Computed values

Cs6CoZnCl10 in No. 121, at 4.5 GPa by PBEsol → magnetic moment 0.17 μB/atom
TaWCN in No. 8 by PBEsol → formation energy -0.71 eV/atom
GaSb in No. 123 by PBE → volume 24.8 Å³/atom
TiNb2TaSi4 in No. 25, +1% uniaxial strain along [100] by PBEsol → density of states within about 0.2 eV of the Fermi level 0.465 states/eV per atom, energy relative to the unstrained cell 0.253 meV/atom, uniaxial stress, positive in tension 0.458 GPa
clausthalite (PbSe), +2% biaxial strain in the (111) plane, other dimensions held by PBEsol (remark: without LO-TO splitting) → highest zone-center phonon 41 cm-1 [experiment: unstrained PbSe (Fm-3m): zone-centre TO phonon 44 cm⁻¹ (300 K)]
Pt2PdNiSi4 in No. 6, at 16 GPa by MACE-MPA-0 (machine-learned potential) → volume 13.4 Å³/atom
ordered W0.25Mo0.75S0.25Se1.75 in No. 156 by PBE+D3(BJ) → formation energy -0.69 eV/atom
PdAgCuBi in No. 156, on the lattice of PdAgCuIn by RPBE (remark: doubtful) → mean Fermi velocity 8.373 10⁵ m/s
beta-Mg2P2O7 in No. 12, +0.8% biaxial strain in the (001) plane by PBEsol → lattice constant a 6.499 Å, lattice constant b 8.369 Å, lattice constant c 4.485 Å, density 3.119 g/cm³, mean distance to the nearest neighbour 1.631 Å, shortest distance from P to its first shell of neighbours 1.531 Å [experiment: unstrained Mg2P2O7 (monoclinic, P21/c): density 3.06 g/cm³]
α-cristobalite SiO2 by PBE0@PBE → computed smallest direct gap 8.098 eV [experiment: SiO2 (P42/mnm): optical gap 8.75 eV (single crystal, 290 K, optical absorption threshold)]
ordered In0.4Ga0.4Al0.2Sb in No. 160 by MACE-MPA-0+D3(BJ) (machine-learned potential) → lowest optical phonon at the zone centre (negative if imaginary) 26.83 cm⁻¹
AlNO4 in No. 152, +3% shear strain between [0001] and [1-100] by PBEsol → energy relative to the unstrained cell 1.122 meV/atom, shear stress 1.200 GPa
AlB2 in No. 191 by PET-OMat-S (machine-learned potential) → lowest optical phonon at the zone centre (negative if imaginary) 292.4 cm⁻¹
FePtPdNi in Pmmm by PBEsol → longest distance from Pt to its first shell of neighbours 2.685 Å
NaLaO2 in No. 166 by PBE+D3 → electron effective mass 0.45 m_e
cubic CsCaCl3 by PBEsol → volume 30.7 Å³/atom
Y2Sc3N5 in No. 166, -1.5% biaxial strain in the (0001) plane by PET-OMat-S (machine-learned potential) → energy relative to the unstrained cell 7.581 meV/atom, mean in-plane stress, positive in tension -6.457 GPa
TiMo3N2 in No. 44, -1% biaxial strain in the (001) plane by PBE → longest distance from Mo to its first shell of neighbours 2.140 Å, strain normal to the (001) plane 0.827 %
CaPd2As2 in No. 139 by RPBE → density of states within about 0.2 eV of the Fermi level 0.402 states/eV per atom
ordered TiSnTe0.5S1.5Se2, 2D sheet, on the lattice of Hf2Sn2TeS3Se4 by PBE (remark: doubtful) → electron affinity 5.62 eV
CsCl-type AlIr, on the lattice of AlCu by PBE → mean Fermi velocity 4.676 10⁵ m/s
ordered TiW0.5Mo0.5Si2 in No. 6, +3% biaxial strain in the (001) plane by LDA → density of states within about 0.2 eV of the Fermi level 0.434 states/eV per atom, energy relative to the unstrained cell 25.46 meV/atom, mean in-plane stress, positive in tension 9.490 GPa
VW3Ge2Si6 in Cm by WC (remark: doubtful: it includes the strain energy of another functional's geometry) → formation energy -0.33 eV/atom
BaPbHf2O6 in No. 123 by SCAN → computed band gap 3.73 eV
Sc2Ge2S5 in No. 164 by LDA → hole mass (harmonic mean over directions) 0.602 m_e
PtIr3Ge2Si2 in Amm2 by MACE-MPA-0 (machine-learned potential) → volume 14.5 Å³/atom
ordered W0.5Mo0.5N in No. 9 by MACE-MPA-0 (machine-learned potential) (remark: doubtful) → lowest optical phonon at the zone centre (negative if imaginary) 71.88 cm⁻¹
Ca3PCl3 in No. 221, +1.2% shear strain between [110] and [001] by HSE06@PBE → computed band gap 2.83 eV
Hg3AsSe4I, sheet by RPBE (remark: doubtful) → ionization potential 5.58 eV
CdCl2 in No. 166, -1.5% uniaxial strain along [1-100] by LDA → volume 23.0 Å³/atom [experiment: unstrained CdCl2 (R-3m): volume 24.94 Å³/atom (diffraction)]
CsMnGeO4 in Pna21 by r²SCAN → magnetic moment 0.57 μB/atom
Ga3AlAs4 in Amm2, at 2 GPa by GFN1-xTB (tight binding) (remark: without LO-TO splitting) → highest zone-center phonon 335 cm-1